PBE+D3(BJ) predicts that LaAgO$_2$ (11$\bar{2}$0) (space group R$\bar{3}$m, #166) (thickness t = 3.8 Å) (remark: doubtful: it includes the strain energy of another functional's geometry) has a surface energy of 0.8 J/m2.
DFT-PBE predicts that HInO$_2$ (100) (space group Pmn2$_1$, #31) (thickness t = 16.7 Å) has a distance between the film's outermost nuclei of 15.39 Å and a shortest distance between two atoms of 1.020 Å.
DFT-PBEsol gives NiAl$_2$ (10$\bar{1}$0) (space group P$\bar{3}$m1, #164) (thickness t = 12.0 Å) (remark: doubtful) a density of states within about 0.2 eV of the Fermi level of 0.426 states/eV per atom.
MACE-MPA-0 (machine-learned potential) gives a neutral V vacancy in C15 TaV2 (space group Fd-3m) (24-atom cell, V-rich) a defect formation energy of 2.8 eV.
HSE06@PBE gives InGaS$_3$ (010) (space group Cm, #8) (thickness t = 7.7 Å) a theoretical band gap of 2.9 eV. As measured, bulk InGaS3 (P61) has a band gap of 2.73 eV (imaging spectroscopic ellipsometry).
DFT-PBE predicts that chalcopyrite copper indium selenide (space group I$\bar{4}$2d, #122) has an energy of formation of -0.4 eV/atom. Experiment gives CuInSe2 (I-42d) a formation enthalpy of -200 kJ/mol.
HSE06@PBE predicts that zinc-blende SiGe (110) (H-passivated thin film, t = 9.8 Å) has an ionization energy of 4.9 eV.
DFT-PBE predicts that YAgAu$_3$In (space group R3m, #160) (remark: doubtful: it includes the strain energy of another functional's geometry) has an energy of formation of -0.4 eV/atom.
DFT-PBEsol predicts that the (11-20) surface of NbVN2 (space group P3m1) (7.7 Å film) has a mean distance to the nearest neighbour of 1.891 Å, a distance between the film's outermost nuclei of 6.410 Å and a shortest distance between two atoms of 1.817 Å.
DFT-PBE predicts that $\mathrm{O_{N}}$ (site 1 of 6) in TaW$_5$N$_6$ (space group P3m1, #156) (5.56% O substitution) has a density of states within about 0.4 eV of the Fermi level of 0.668 states/eV per atom.
DFT-PBEsol predicts that a neutral Ge vacancy (next to 1 Ge and 3 Si) in Ge2Si (space group P3m1) (24-atom cell) (remark: doubtful) has a net spin moment of the cell of 0.383 μB and a largest spin moment on one atom of 0.072 μB.
HSE06@PBE predicts that an isolated sheet of Hf$_2$ZrS$_6$ (space group P$\bar{3}$1m, #162) (1L) has a theoretical band gap of 2.1 eV.